DFT results

When a (001)-oriented Zr4N3 surface (No. 12) is calculated with r2SCAN, the surface formation energy is 2.05 J/m².
We ran DD-RSH-CAM with spin-orbit coupling on Mg2ZnAs2 (No. 156) and found that its theoretical DD-RSH-CAM Eg(min. direct) − Eg(fundamental) is 0.37 eV.
We ran r2SCANh on majindeite (Mg2Mo3O8) and found that its formation energy per atom is -2.42 eV per atom.
When Ba3Nb4O12 (No. 229) is calculated with r2SCAN, the r2SCAN BTE mean free path Λ50 at 50% thermal conductivity accumulation at 300 K is 28.1 nm and the four-phonon (4ph) share of scattering among the phonons responsible for heat transport at 300 K from the Peierls–Boltzmann equation in r2SCAN is 3.6 %.
When Sr2Ga3Sn (No. 156) is calculated with r2SCAN, the ρ is 5.12 g/cc, the energy above the convex hull of competing phases is 19 meV/atom, the atomisation energy per atom is 3.17 eV per atom and the DOS at the Fermi level is 0.25 per eV per atom.
When LiTiGa6 (No. 123) is calculated with r2SCAN, the formation energy per atom is -0.23 eV per atom.
We ran DD-RSH-CAM with spin-orbit coupling on SrAg2GeS4 (No. 121) and found that its theoretical energy gap is 1.92 eV. Measurements on it find a band gap of 1.73 eV (tetragonal Ag2BaGeS4 type, powder, diffuse reflectance).
When β-GeTe is calculated with HSE06, the theoretical direct gap Eg^dir is 0.49 eV.
When the (102) surface of Ca5Ag3 (I4/mcm) is calculated with r2SCAN, the work function φ is 2.90 eV.
We ran derived from AMSET without the carriers' screening of phonons (r2SCAN's bands fitted to HSE06's, with spin-orbit coupling), and from the phonons' Boltzmann equation (r2SCAN) on ZnGaAlO4 (No. 74) and found that its peak n-type ZT at 600 K with the lattice thermal conductivity scaled from 300 K is 0.0095.
When Sc4SiTe3 (No. 13) is calculated with r2SCAN, the room-temperature resistivity is 35.6 uOhm cm.
When Ca2Pd3Sb4 (I4/mmm) is calculated with r2SCAN, the shear modulus is 20 GPa and the Young's modulus is 53 GPa.
We ran r2SCAN on D022-TiGa3 and found that its formation energy per atom is -0.40 eV per atom.
We ran r2SCAN+U on pyr-FeF3 and found that its B0 is 59 GPa. Experimentally, FeF3 (R-3c) has a bulk modulus of 12 GPa (powder, high-pressure energy-dispersive X-ray diffraction).
We ran HSE06, on the structure from r2SCAN, of the electrons alone, at long wavelengths on SrMnTeO6 (No. 149) and found that its birefringence Δn is 0.338 and its RI is 1.955.
We ran r2SCAN on a (130)-oriented Mn5Fe surface (No. 65) and found that its surface formation energy is 2.08 J/m².
We ran r2SCAN, for the best-conducting or the mean polarisation on Zr32C31 (Pm-3m) (remark: above a zero of ε1 at 0.83 eV that is too damped to count) and found that its lowest plasmon energy (best-conducting or mean polarization) is 16.00 eV.
When SnV4O12 (No. 5) is calculated with r2SCAN, the shear modulus is 23 GPa and the Young's modulus is 59 GPa.
When La2NiZn (No. 11) is calculated with r2SCAN+rVV10, the shear modulus is 10 GPa and the Young's modulus is 28 GPa.
We ran r2SCAN+U on Ba2Sr6MnTi7O24 (Cmm2) and found that its B0 is 163 GPa.
We ran r2SCAN on SrZrGeO5 (No. 15) and found that its ρ is 4.87 g/cc, its energy above the convex hull of competing phases is -6 meV/atom and its atomisation energy per atom is 6.18 eV per atom.
We ran r2SCAN on BaBe13 (No. 226) and found that its formation energy per atom is 0.04 eV per atom.
We ran r2SCAN+rVV10 on a (211)-oriented CaIn surface (No. 221) and found that its surface formation energy is 0.87 J/m².
We ran the Boltzmann equation for a metal (on r2SCAN's electron-phonon coupling, with PBEsol's spin-orbit correction) on ScPb (I41/amd) and found that its electronic mean free path ℓ at T = 300 K from r²SCAN, with any spin–orbit coupling correction included is 11.6 nm, its resistivity due to phonon scattering at 300 K, calculated with the r2SCAN functional and any correction for spin-orbit interaction is 32.75 uOhm cm, its r2SCAN resistivity of a square wire of width 8 nm at 300 K, including any spin-orbit correction is 75.1 uOhm cm, its τ_Drude (300 K, r2SCAN, SOC-corrected where applicable) is 23.0 fs, its maximum-to-minimum directional resistivity ratio from r2SCAN with any spin-orbit coupling correction is 1.38 and its r2SCAN electron-phonon resistivity at 300 K in the lowest-resistivity direction, including any SOC correction is 29.74 uOhm cm.